First-principles data

compound  space group  case  theory  remark  result  experimental value
F3MoNa3O3  No. 146  -4.5% equibiaxial strain in (0001)  DFT-HSE06  -  theoretical minimum direct band gap 5.838 eV  -
powellite (CaMoO4)  -  -  DFT-PBEsol  -  elastic stiffness coefficient c33 126.8 GPa; elastic stiffness coefficient c44 33.00 GPa; VRH Poisson's ratio 0.306; aggregate compressional wave velocity VP 5.498 km/s; shear sound speed (polycrystalline) 2.905 km/s; elastic-constant Debye temperature TD 413.4 K  C33 126.5 GPa (tetragonal, single crystal, 298 K), C44 36.9 GPa (single crystal, 293 K), Poisson's ratio 0.286 (tetragonal, single crystal, 298 K, Hill average of single-crystal constants, adiabatic, ultrasonic pulse), longitudinal speed of sound 5.601 km/s (tetragonal, single crystal, 298 K, Hill average of single-crystal constants, adiabatic, ultrasonic pulse), transverse speed of sound 3.06 km/s (293 K, Hill average from single-crystal elastic constants), Debye temperature 432.8 K (298 K, from elastic constants, Hill average from single-crystal elastic constants, ultrasonic pulse)
Li2CdSiSe4  I-42m  -  HSEsol  -  theoretical band gap Eg 2.83 eV  -
CaMnPtSi2  No. 119  -  optB88-vdW  -  density of states N(E) averaged over approximately EF ± 0.2 eV 0.735 states/eV per atom; spin polarization P close to the Fermi level -49.92 %; largest single-site spin moment (m_max) 1.342 μB  -
alpha-BiO5PbV  -  -1.5% axial strain in the [001] direction  DFT-r2SCAN  doubtful: two programs disagree under PBEsol  unit cell dimension a 5.961 Å  BiO5PbV (P-1): a = 5.609, b = 7.111, c = 7.298 Å (298 K, X-ray and neutron diffraction, on the paper's own axes)
BiLa2O2PPd2  No. 99  at 2.5 GPa  PBEsol+DMFT  -  maximum long-time d-shell magnetic moment in the paramagnetic phase 0.029 μB; highest instantaneous on-site magnetic moment of the d electrons 0.762 μB; ratio of the quasiparticle effective mass to the band mass 1.019  -
Ni3Cu2Pt  C2/m  -  DFT-HSE06  -  total magnetic moment per atom 0.49 μ_B/atom  -
AgPt5  No. 65  -  BLYP  -  density of states N(E) averaged over approximately EF ± 0.2 eV 1.294 states/eV per atom  -
Bi2K2MgSr  No. 115  -  DFT-PBEsol  -  electron effective mass m* 0.09 m₀  -
NbO4Y  No. 13  -  DFT-r2SCAN  without LO-TO splitting  maximum zone-center phonon frequency (no LO-TO splitting) 805 1/cm  NbO4Y (M fergusonite (monoclinic), C2/c): highest zone-centre phonon 832 cm⁻¹ (Raman-active modes only, Raman spectroscopy)
Ag5Cd  No. 216  -  DFT-HSE06  without LO-TO splitting  maximum zone-center phonon frequency (no LO-TO splitting) 246 1/cm  -
MgHgZn2Te4  P3m1  -  DFT-HSE06  -  formation energy per atom -0.62 eV per atom  -
AgMgSn2Sr  No. 119  -3% axial strain in the [001] direction  HSE03  doubtful  strain energy 6.540 meV atom⁻¹  -
CuGaZr  No. 187  -  DFT-r2SCAN  -  density of states N(E) averaged over approximately EF ± 0.4 eV 0.400 states/eV per atom; direction-averaged ωp 2.513 eV; ħω_p,ab 2.796 eV; unscreened plasma frequency along c 1.817 eV; ρ0λ averaged over transport directions 34.96 10⁻¹⁶ Ω m²; bulk resistivity × MFP, basal plane 29.60 10⁻¹⁶ Ω m²  -
AlCNSi  No. 156  -1.2% equibiaxial strain in (0001)  DFT (LDA)  without LO-TO splitting  maximum zone-center phonon frequency (no LO-TO splitting) 832 1/cm  -
PdTa  No. 123  -  BEEF-vdW  -  K0 198 GPa  -